HSEsol gives Hf1 O1 S1 (space group P4/nmm) a net spin moment of 0.00 Bohr magnetons per atom. r2SCAN gives Ca2 N2 Sr1 (space group C2/m) a mean atomic volume of 18.8 A^3/atom. r2SCAN gives KPa2P3 (space group P-3m1) a mean atomic volume of 25.7 A^3/atom. HSE06 gives B1 Gd7 O32 Ta1 V7 (space group Cm) a calculated band-gap energy of 3.75 eV. r2SCAN predicts that Ir7 Si4 Y3 (space group C2/m) has a net spin moment of 0.00 Bohr magnetons per atom. HSE06 gives F1 N1 Sr2 (space group R-3m) a calculated lowest direct bandgap of 2.74 eV, a calculated energy gap including spin-orbit interaction of 2.61 eV, a ρ_calc of 4.56 g/cm³ and an energy relative to competing phases of -39 meV atom⁻¹. r²SCAN+D4 gives F2 O2 Te1 (space group P2_1/c) a net spin moment of 0.00 Bohr magnetons per atom. r²SCAN+rVV10 predicts that Bi6 Cl5 Cu1 Hf6 S19 (space group P2_1/m) has a mean atomic volume of 23.9 A^3/atom. HSE06 predicts that As1 B1 (space group P-6m2) has a mean atomic volume of 13.8 A^3/atom. Measurements on As1 B1 (F-43m) find a volume of 13.63 Å³/atom (diffraction). r2SCAN gives the Fe2 Mn4 V5 (110) surface (space group I4/mmm) an E_surf of 2.33 J m⁻². r2SCAN predicts that the ordered Ba1.5Sr0.5Ge (100) surface (space group P2_1/m) (remark: on (100), N next to Ba and Sr, H to Ba, Ge and Sr) has an energy barrier for NH3 dissociation from the molecularly adsorbed state (r²SCAN) of 0.57 eV and a NH3 dissociation TS energy (r2SCAN) of -0.01 eV. r²SCAN+U gives Y7TiGeW7O32 (space group P1) a ρ_calc of 7.08 g/cm³ and an energy relative to competing phases of 100 meV atom⁻¹. r2SCAN gives interstitial H in Be3AlN3 (space group R3m) a net spin moment change of the simulation cell after inserting one hydrogen atom of 1 μB. r²SCAN+rVV10 gives the (10-11) surface of SiB6CP6 (space group R3m) (remark: may be polar) an E_surf of 2.66 J m⁻². r²SCAN+U predicts that O8 Ti4 V1 (space group P1) has a formation energy of -2.95 eV atom⁻¹. r2SCAN gives neutral V_O in ordered Rb0.5K0.5WO3 (space group Fm-3m) a net moment change per monovacancy (ΔM_vac) of 1.58 μB. r2SCAN gives Hf7 O16 Te1 (space group C2) a formation energy of -3.42 eV atom⁻¹. r2SCAN gives Pt3 Zr1 (space group P6_3/mmc) a mean atomic volume of 16.3 A^3/atom. When Pt3 Zr1 (Pm-3m) is measured, the volume is 15.88 Å³/atom (diffraction). r²SCAN+D4 gives Al1 La1 N2 (space group I-42d) a net spin moment of 0.00 Bohr magnetons per atom. r²SCANh gives Zn16Sn16As8P23N (space group P2) a calculated energy gap including spin-orbit interaction of 1.11 eV, a ρ_calc of 4.86 g/cm³ and an energy relative to competing phases of 29 meV atom⁻¹. r²SCAN, of the electrons alone, at long wavelengths predicts that As2 O8 Ra3 (space group P-3) has a birefringence δ of 0.012 and a refractive index n of 1.639. r2SCAN predicts that neutral V_Mn in Al1 Mn3 (space group I4/mmm) has a net moment change per monovacancy (ΔM_vac) of -1.94 μB. r2SCAN gives La3RuIr2In3 (space group P-62m) a formation energy of -0.66 eV atom⁻¹. r2SCAN predicts that the Be2 Ga1 N4 P1 (010) surface (space group Pc) has an E_vac − E_VBM of 5.81 eV.